## NiRu (P4/mmm)
LDA (VWN) results
density of states within about 0.2 eV of the Fermi level: 1.305 states/eV per atom
mean Fermi velocity: 3.902 10⁵ m/s

## Sr2NbHfO6 (P4/mmm), at 8 GPa
DFT (r2SCAN) results
lattice constant a: 4.015 Å
lattice constant c: 8.056 Å
density: 6.940 g/cm³
mean distance to the nearest neighbour: 2.170 Å
mean distance from the Nb site to its 6 nearest neighbours: 2.004 Å

## Cd2SeTe (P3m1), -1.5% biaxial strain in the (0001) plane
PBE0@PBE results
computed band gap: 1.5 eV

## RuCoMnNi (Pmmm), on the lattice of RuCoPdNi
DFT (r2SCAN) results
magnetic moment: 2.1 μB/atom

## ordered In0.5Ga0.5Sb (P3m1), (0001) in-plane biaxial strain of -2%
WC results
volume: 31 Å³/atom

## CaCl4Sn (P4/nmm)
hybrid DFT (HSE06) results
computed band gap: 3.8 eV

## C4PbSi3 (P3m1)
DFT (PBE) results
volume: 12 Å³/atom

## ordered ZnSe0.5Te0.5 (P3m1), (0001) in-plane biaxial strain of +3%
rSCAN results
computed band gap: 1.0 eV
measured: unstrained ZnSe0.5Te0.5 (alloy, F-43m): band gap 2.12 eV

## ordered Hf0.75Zr0.25O2 (P-4m2), (100) in-plane biaxial strain of +2%
DFT (r2SCAN) results
lattice constant c: 10.58 Å
density: 9.245 g/cm³
mean distance to the nearest neighbour: 2.048 Å
shortest distance from O to its first shell of neighbours: 2.034 Å
longest distance from O to its first shell of neighbours: 2.081 Å
strain normal to the (100) plane: -1.532 %

## Pt2S6Sn (P-31m), +2% biaxial strain in (0001), no Poisson relaxation
rev-vdW-DF2 results
hole mass (harmonic mean over directions): 0.728 m_e
energy relative to the unstrained cell: 10.23 meV/atom
mean in-plane stress, positive in tension: 3.754 GPa

## Ag2Co3Cu (P3m1)
MACE-MPA-0 (machine-learned potential) results
formation energy: 0.3 eV/atom

## GaIn2N6Sc3 (C2/m)
PET-OMAD-S (machine-learned potential) results
shear modulus (Hill average): 120.7 GPa
Young's modulus (Hill average): 299.4 GPa

## Hf2O8SiZr (C222)
HSE03 results
computed smallest direct gap: 5.320 eV

## tin monosulfide (SnS), freestanding sheet
DFT (PBE) results
lattice constant a: 4.081 Å
lattice constant b: 4.298 Å
mean distance to the nearest neighbour: 2.592 Å
height between the outermost atoms: 2.848 Å

## Y2Sc2InN5 (R3m)
DFT (PBEsol) results
density: 5.920 g/cm³
mean distance to the nearest neighbour: 2.314 Å
lattice constant a: 3.314 Å
lattice constant c: 40.03 Å
mean distance from the In site to its 6 nearest neighbours: 2.339 Å

## manganese telluride (MnTe) (P63/mmc), (11-20) in-plane biaxial strain of +0.5%
DFT (PBEsol) results
computed band gap: 0.0 eV
measured: MnTe (P63/mmc): band gap 1.3 eV (roughly, an indirect gap, at liquid-helium temperature, on a bulk sample)